Q: What does MACE-MPA-0 (machine-learned potential) give for LuNbO4 (space group I41/amd) (remark: without LO-TO splitting)?
A: The highest Γ-point phonon frequency is 884 cm⁻¹.

Q: What does PET-OMat-S (machine-learned potential) give for niobium tungsten oxide (NbWO5) (space group I4mm) (3 GPa)?
A: The V/N is 18.8 A^3/atom.

Q: What does DFT (PBEsol) give for tantalum niobium silicide (Ta2NbSi6) (space group C222) (7.5 GPa)?
A: The electronic DOS g(EF) is 0.350 states/eV per atom.

Q: What does PET-OMAD-S (machine-learned potential) give for the Ti-Ta-Mo compound TiTaMo2 (space group P4/mmm)?
A: The E_f is -0.11 eV atom⁻¹.

Q: What does hybrid DFT (HSE06) give for a sheet of GeBi2STe3?
A: The calculated electronic band gap is 0.46 eV.

In the lab, YGa2 (P6/mmm) shows a volume of 21.05 Å³/atom (diffraction).
Q: What does revTPSS give for the Y-Ga compound YGa2 (space group P6/mmm)?
A: The V/N is 20.3 A^3/atom.

Task: estimate the rev-vdW-DF2 result for platinum nickel telluride (Pt3NiTe4) (space group R3m) (-3.6% [11-20] uniaxial strain).
Answer: calculated electronic band gap 0.00 eV

In the lab, GaP (F-43m) shows a volume of 20.24 Å³/atom (diffraction).
Q: What does DFT (PBEsol) give for gallium phosphide (GaP)?
A: The V/N is 20.6 A^3/atom.